C, sheet by TPSS (remark: doubtful) → vacuum work function 4.1 eV
Lu [P63/mmc], at 4 GPa by DFT (PBEsol) → volume per atom 26 Å³ per atom; vs experiment: Lu (P63/mmc) at ambient pressure: volume = 29.50 Å³/atom (diffraction)
Heusler AlFe₂Cr by DFT (PBE) (remark: doubtful: the cell isn't fully relaxed) → volume per atom 11 Å³ per atom
BiScO₂Se [I4mm] by DFT (PBEsol) → conduction-band effective mass 0.33 m₀
GaScYN₃ [Imm2] by DFT (PBEsol) → conduction-band effective mass 0.34 m₀
Sc₂CdO₄ [Fd3̄m] by DFT (PBE) (remark: doubtful) → hole effective mass (harmonic mean over directions) 0.902 m₀
Te-I by PET-OMAD-S (machine-learned potential) (remark: without LO-TO splitting) → highest Γ-point phonon frequency 131 cm-1; vs experiment: highest zone-centre phonon = 142 cm⁻¹ (crystalline tellurium, Raman scattering)
ordered Sn₀.₅Si₀.₅O₂ [Pmmm] by rigid-ion Morse (force field) → volume per atom 10 Å³ per atom
CrNaTeS₄ [P2/m], under uniaxial strain of -4.5% in the [010] direction, other dimensions fixed by SevenNet-0 (machine-learned potential) → strain energy Es 8.700 meV atom⁻¹, longitudinal stress in uniaxial tension (+) or compression (−) -2.675 GPa
ordered InAs₀.₆Sb₀.₄ [C2], cell parameters taken from Ga₅As₃Sb₂ by PBE+D3 → computed lowest direct band-gap energy E_dir 0.698 eV; vs experiment: InAs0.6Sb0.4 (random alloy without CuPt ordering, F-43m): band gap = 0.12 eV (film, 13 K, photoluminescence)
cubic RuSe₂ by DFT (PBEsol) → cell length a 5.924 angstrom, D_calc 8.277 g cm⁻³, average nearest-neighbor distance 2.463 angstrom; vs experiment: a = 5.933 Å (pyrite), density = 8.25 g/cm³ (pyrite)
Al₂Cr₃Ta₅C₆ [P3m1], +3% equibiaxial strain in (0001) by DFT (PBE) (remark: doubtful) → mean density of states in a window of roughly ±0.4 eV centred on EF 0.464 states/eV per atom, electron spin polarization in an energy window around EF 31.60 %, highest spin magnetic moment among all atomic sites 1.883 μB, strain energy Es 23.97 meV atom⁻¹
AgNO2 [Imm2], -1.2% uniaxial strain along [100] by rev-vdW-DF2 → conduction-band effective mass 1.56 m₀
PbZrBa₂O₆ [Fm3̄m], at p = 5 GPa by DFT (PBE) (remark: doubtful) → lowest optical-branch frequency at the BZ center (negative for an imaginary mode) -108.9 cm-1
VAuZn2 [P4/mmm], on the lattice of MnAuZn2 by DFT (PBE) → mean density of states in a window of roughly ±0.2 eV centred on EF 0.554 states/eV per atom, ⟨vF⟩ 4.139 10⁵ m/s
Si2GeSn [P3m1], +2.4% biaxial strain in the (11-20) plane, other dimensions held by RPBE → mean density of states in a window of roughly ±0.2 eV centred on EF 0.195 states/eV per atom
A-type Y2O3 [P-3m1] by DFT (PBEsol) → G_VRH 51.28 GPa, Young's modulus (Voigt–Reuss–Hill average) 138.2 GPa, second-order elastic constant C11 258.9 GPa, second-order elastic constant C12 149.4 GPa, second-order elastic constant C13 101.3 GPa; vs experiment: Y2O3 (Ia-3): shear modulus = 65 GPa, Young's modulus = 175 GPa (298 K)
AlB2-type ScB₂ by DFT (PBEsol) → volume per atom 10 Å³ per atom; vs experiment: volume = 10.08 Å³/atom (diffraction)
Nb2AsP [Pc], -0.5% uniaxial strain along [100] by DFT (r2SCAN) → cell length a 4.784 angstrom, unit cell dimension b 4.807 angstrom, lattice constant c 6.283 angstrom, D_calc 7.250 g cm⁻³, average nearest-neighbor distance 2.560 angstrom, minimum first-shell distance around As 2.571 angstrom
HfAl₂CaO₆ [I4̄2m] by DFT (PBEsol) → computed lowest direct band-gap energy E_dir 3.092 eV
AuInTe2 [I4/mcm] by DFT (PBE) → ΔEf 0.1 eV per atom
GaSb [P6/mmm] by DFT (PBEsol) → volume per atom 24 Å³ per atom
alpha-PbO2-type TiO₂, uniaxially strained by +1% along [001] by DFT-LDA → volume per atom 10 Å³ per atom; vs experiment: unstrained TiO2 (P42/mnm): volume = 10.38 Å³/atom (diffraction)
NbYN₂Br₂, sheet by hybrid DFT (HSE06) (remark: doubtful) → ionization potential (IP) 7.4 eV
SnAlAsSe [P4/mmm] by PET-OMat-S (machine-learned potential) → volume per atom 23 Å³ per atom
W₃C [Pnma], -1.6% equibiaxial strain in (010) by DFT-LDA → mean density of states in a window of roughly ±0.4 eV centred on EF 0.442 states/eV per atom, strain energy Es 12.95 meV atom⁻¹, average in-plane stress (tensile positive) -10.02 GPa
AlScLa₂O₆ [P4/mmm] by MACE-MPA-0 (machine-learned potential) (remark: without LO-TO splitting) → highest Γ-point phonon frequency 711 cm-1
WMoN2 [P63/mmc] by DFT (PBEsol) → cell length a 2.829 angstrom, lattice constant c 11.41 angstrom, D_calc 12.92 g cm⁻³, average nearest-neighbor distance 2.157 angstrom, minimum first-shell distance around W 2.194 angstrom, maximum distance from W to its first-shell neighbors 2.194 angstrom
NbTa₂C₃ [C2/m] by DFT (PBEsol) → average distance from the Nb site to its 6 nearest neighbors 2.234 angstrom
Ge3HfO8 [Immm] by HSE06@PBE → computed lowest direct band-gap energy E_dir 3.377 eV
Cd2BiAsS6 [P312] by PET-MAD-S 1.6 (machine-learned potential) → volume per atom 25 Å³ per atom
ordered W₀.₂₅Mo₀.₇₅O₃ [Pm], -1% equibiaxial strain in (001) by HSE06@PBE → computed bandgap 2.7 eV